We ran PBE0 on Ba3MgNb2O9 (P-3m1, no. 164) and found that its average volume per atom is 14 Å^3/atom. Experimentally, it has a volume of 13.65 Å³/atom (diffraction).

We ran HSE06 on α-Ti3AlC2 (remark: the same as without the splitting, since it is a metal in HSE06) and found that its top Γ-point phonon frequency ν_max with the long-range dipole-dipole (LO-TO) correction is 694 cm^-1.

When Na2SrGeS4 (R3c, no. 161) is calculated with r2SCANh, the calculated direct band gap is 3.87 eV. In the lab, Na2SrGeS4 (R3c) shows a band gap of 3.8 eV (powder, optical absorption edge).

We ran BLYP on Pb4Ga4GeS12 (P-421c) and found that its a is 13.285 Å and its lattice parameter c is 6.590 Å. In experiments on it, a = 12.673, c = 6.128 Å.

When rocksalt RbCl (Fm-3m, no. 225) is calculated with r2SCAN, the calculated direct band gap is 5.55 eV. Experimentally, it has a band gap of 8.2 eV (NaCl type).

When ScOs2 (P63/mmc, no. 194) is calculated with LDA, the μ_spin(Os) is 0.00 μB.

When Mo2N (I41/amd) is calculated with OFR2, the G (polycrystalline average) is 91.8 GPa, the isotropic Young's modulus is 251 GPa, the polycrystalline Poisson's ratio ν is 0.369, the C11 is 564 GPa, the C12 is 161 GPa and the C13 is 257 GPa. Experimentally, Mo2N (fcc, Fm-3m) has a Young's modulus of 401 GPa (film, nanoindentation).

When LaAgSb2 (P4/nmm, no. 129) is calculated with rVV10, the ΔH_f is -0.7 eV atom⁻¹.